Simulation summary

HSE06 hybrid DFT predicts that tetragonal Mg2ZnF6 (space group P42/mnm) (temperature: 300) has a lattice thermal conductivity along c at 300 K by the Boltzmann equation in HSE06 of 9.30 W/(m K). r2SCAN meta-GGA predicts that TlV3O8 (space group P21/m) has a density of 4.92 g/cm³, an energy above competing phases of -5 meV/atom and a cohesive energy of 5.57 eV/atom. HSE06 hybrid DFT predicts that orthorhombic PbBiCuTe3 (space group Pnma) has a net moment of 0.00 μB per atom. Boltzmann equation in r2SCAN predicts that orthorhombic CaPdO3 (space group Cmcm) (temperature: 300) has a mean lattice thermal conductivity at 300 K by the Boltzmann equation in r2SCAN of 24.09 W/(m K), a lattice thermal conductivity in its worst direction at 300 K by the Boltzmann equation in r2SCAN of 12.76 W/(m K), a ratio of the best direction's lattice thermal conductivity to the worst's at 300 K by the Boltzmann equation in r2SCAN of 3.05, a mean width of the phonons, as a share of their frequency, at 300 K by the Boltzmann equation in r2SCAN of 0.68 % and a share of the lattice thermal conductivity that is tunnelling between modes at 300 K by the Boltzmann equation in r2SCAN of 0.87 %. r2SCAN meta-GGA gives triclinic BP3O6N2 (space group P1) a net moment of 0.00 μB per atom. r2SCANh predicts that Ag3AsS4 (space group Pmn21) has a volume of 22.6 Å³ per atom. As measured, it has a volume of 22.33 Å³/atom (diffraction). r2SCAN meta-GGA predicts that orthorhombic Re8RuOs (space group Amm2) (wavelength: 633, thickness: 10) has a least plasma energy over polarisations of 4.57 eV, a ratio of the second-greatest to the greatest of the three principal plasma energies of 0.78, a reflectance at 633 nm of 54 %, a plasmonic quality −ε1/ε2 at 633 nm of 0.00, a lightness L* of 79 and a redness a* of 0.00. r2SCAN meta-GGA predicts that monoclinic Cs2Hf7O15 (space group C2/m) has a net moment of 0.00 μB per atom.